At the HSE06@PBE level, K$_{4}$SeS$_{4}$ [P$\bar{4}$3m] shows a theoretical energy gap of 1.80 eV.

According to PBE, a (001) film of CoP (about 11 Å thick) has a theoretical energy gap of 0.00 eV.

At the HSE06@PBE level, a freestanding sheet of SnGeSe$_{2}$ [Pmc2$_{1}$] (1 layer) shows a theoretical energy gap of 1.48 eV.

Experiment gives BN (R3m) an optical gap of 5.95 eV (3-layer polytype, 8 K, micro-photoluminescence). According to LDA, r-BN [R3m] has a theoretical energy gap of 3.94 eV.

According to LAK, SrHf$_{3}$O$_{6}$ [R3m] has a theoretical energy gap of 0.00 eV.

According to r2SCAN, a simple cubic germanium(111) slab [Pm$\bar{3}$m] (6.2 Å film) has a theoretical energy gap of 0.00 eV.

According to PBE, gamma''-iron mononitride has a theoretical energy gap of 0.00 eV.

At the PBE level, SiSn [F$\bar{4}$3m] shows a theoretical energy gap of 0.39 eV.

According to LDA, InAlPSb [P3m1] has a theoretical energy gap of 0.00 eV.

At the LDA level, RuIrGeSi [P4mm] shows a theoretical energy gap of 0.00 eV.

In experiments on AlN (F-43m), the band gap is 5.4 eV (zincblende, indirect). At the PBE+D3 level, cubic aluminum nitride [F$\bar{4}$3m] shows a theoretical energy gap of 3.32 eV.

According to r2SCAN, a (10$\bar{1}$0)-cut slab of Ag$_{3}$In (about 8 Å thick, with Au for the outermost In) has a theoretical energy gap of 0.00 eV.